Computed values

- Fe₂PI [No. 187]: PW91 (remark: doubtful) mean atomic volume 18 Å³ per atom
- WMo3S5Se3 [Pm]: PBE+D3(BJ) mean atomic volume 18 Å³ per atom
- HfMoCSi [No. 160]: SevenNet-l3i5 (machine-learned potential) mean atomic volume 14 Å³ per atom
- bct indium metal, at p = 2 GPa: PBE mean atomic volume 26 Å³ per atom; vs expt.: In (I4/mmm) at ambient pressure: volume = 25.49 Å³/atom (diffraction)
- kieserite-type MgH₂SeO₅, under uniaxial strain of +1.5% in the [010] direction: PBE mean atomic volume 11 Å³ per atom
- CdZn₄Se₅ [No. 119]: PET-OMAD-S (machine-learned potential) mean atomic volume 23 Å³ per atom
- SnGe [Cm], +1% biaxial strain in the (001) plane: GFN1-xTB (tight binding) mean atomic volume 21 Å³ per atom
- lithium thioantimonate(III) (Li₃SbS₃) [No. 161]: PET-OMAD-S (machine-learned potential) mean atomic volume 19 Å³ per atom
- In₃GaO₆ [No. 146], ε_biax = +1.5% in the (0001) plane: PET-OMat-S (machine-learned potential) mean atomic volume 13 Å³ per atom
- Dy₄Fe₇P₂ [No. 55]: PBE mean atomic volume 17 Å³ per atom
- Pb₂ZnTe₃ [No. 164]: SevenNet-0 (machine-learned potential) mean atomic volume 31 Å³ per atom
- RuNi [R-3m], +1% biaxial strain in the (0001) plane: LAK mean atomic volume 13 Å³ per atom
- MgNiF4 [Cmmm]: PBE mean atomic volume 11 Å³ per atom
- Sn₂Si₃C₄Ge [No. 8]: PBEsol (remark: doubtful: it relaxed to a cell whose proportions differ from the given one's by over 8%) mean atomic volume 14 Å³ per atom
- Ga₂Al₂SbPAs₂ [No. 39]: GFN1-xTB (tight binding) mean atomic volume 23 Å³ per atom
- LiTlSnSb₂ [No. 115]: PBE mean atomic volume 36 Å³ per atom
- Pb2HfTiO6 [I4mm], at 7.5 GPa: PBEsol mean atomic volume 13 Å³ per atom
- W₃MoO₁₂ [No. 25], under uniaxial strain of -1.2% in the [010] direction: PET-OMAD-S (machine-learned potential) mean atomic volume 14 Å³ per atom
- rhombohedral tungsten disulphide, ε_biax = -0.75% in the (0001) plane: GFN1-xTB (tight binding) mean atomic volume 17 Å³ per atom; vs expt.: unstrained WS2 (R3m): volume = 17.74 Å³/atom (diffraction)
- GaAlN₂ [No. 8]: SevenNet-0 (machine-learned potential) mean atomic volume 11 Å³ per atom
- gallium(III) arsenide (GaAs) [No. 194]: PBE mean atomic volume 20 Å³ per atom; vs expt.: GaAs (F-43m): volume = 22.59 Å³/atom (diffraction)
- CsCl-type caesium auride [No. 221]: r2SCAN mean atomic volume 39 Å³ per atom; vs expt.: volume = 38.71 Å³/atom (diffraction)
- HfZr2SnO8 [Amm2]: PBE mean atomic volume 12 Å³ per atom
- indium orthoniobate (InNbO₄) [No. 65], ε_biax = +1.2% in the (010) plane: PBEsol mean atomic volume 13 Å³ per atom; vs expt.: unstrained InNbO4 (P2/c): volume = 11.96 Å³/atom (diffraction)